Computed values

Ga2SeS (Pnma)
functional: r²SCAN+D4
CBM effective mass: 0.49 m_e

SrNd3ON3 (P4/mmm), temperature: 600, doping: 20
functional: scattering in proportion to the density of states in r²SCAN with spin-orbit coupling
n-type Seebeck coefficient S (n = 10²⁰ cm⁻³, T = 600 K, scattering rate ∝ DOS): -30 μV/K
S (p = 10²⁰ cm⁻³, T = 600 K, τ⁻¹ ∝ DOS): 89 μV/K

Cd2B2O5 (P-1)
functional: DD-r²SCANH with spin-orbit coupling
excess of the smallest direct bandgap over the fundamental bandgap at the DD-r2SCANH level: 0.02 eV

Ca3Ni7B2 (R-3m)
functional: r2SCAN meta-GGA
energy width of the hyperbolic regime: 0.00 eV
CIELAB chroma: 7
L*: 79
redness (a*): 0.00
color coordinate b*: 7
smallest eigenvalue of the plasma frequency tensor: 1.90 eV

ZrGa2Cl6 (R-3, #148)
functional: rVV10
V/N: 26.9 Å³/atom

Pb3In10Te3 (P4/mmm, #123)
functional: r²SCAN+rVV10
V/N: 28.9 Å³/atom

IrMgLi2Ge (R3m, #160)
functional: DFT (PBE)
V/N: 15.0 Å³/atom

Janus SnSeS (P3m1)
functional: the Wannier-Mott model (on r²SCAN's masses and permittivity)
Wannier-Mott exciton radius: 10.8 angstrom
exciton binding energy Eb (Wannier–Mott model): 0.086 eV

Nd2CBr2 (P-3m1, #164)
functional: r²SCAN+rVV10
V/N: 26.4 Å³/atom

Al3Pd2La (P6/mmm, #191)
functional: r2SCAN meta-GGA
calculated density: 6.41 g cm⁻³
decomposition energy ΔEd (compound minus competing phases): -42 meV atom⁻¹
DOS at EF: 0.44 per eV per atom

InI (indium(I) iodide) (Cmcm, #63)
functional: r²SCAN, of the electrons alone
refractive index (RI): 2.864
refractive index anisotropy (Δn): 0.185

Co3Zr3Sb4 (Fdd2, #43)
functional: r2SCAN meta-GGA
V/N: 19.0 Å³/atom

Ru3HfB (Pm-3m, #221)
functional: r2SCAN meta-GGA
calculated density: 11.95 g cm⁻³
decomposition energy ΔEd (compound minus competing phases): 19 meV atom⁻¹
cohesive energy: 6.81 eV atom⁻¹
DOS at EF: 0.40 per eV per atom

Tl2WO4 (thallium(I) tungstate) (C2/m, #12)
functional: r2SCAN meta-GGA
V/N: 19.8 Å³/atom

Zr2MgI4Cl2 (P-3m1, #164), temperature: 300
functional: r²SCAN+rVV10
lattice thermal conductivity along the most conductive direction at room temperature (dispersion-corrected r2SCAN): 10.5 W m-1 K-1
lattice thermal conductivity along the least conductive direction at room temperature (BTE, r2SCAN): 0.47 W m-1 K-1
κL,max/κL,min (r2SCAN+vdW, 300 K): 22.2
isotropic average of the lattice thermal conductivity tensor at room temperature without isotopic disorder (phonon Boltzmann equation, r2SCAN meta-GGA): 7.21 W m-1 K-1
average frequency-normalised phonon broadening at room temperature from r2SCAN including dispersion interactions: 1.6 %
fraction of the phonon thermal conductivity carried by interband tunneling at room temperature (r2SCAN BTE): 1 %

TaB (tantalum monoboride) (I41/amd, #141)
functional: PBEsol, Reuss's bound at 300 K
BR (300 K, PBEsol): 294 GPa
lab value: TaB (Cmcm): bulk modulus 302 GPa (compression measurement)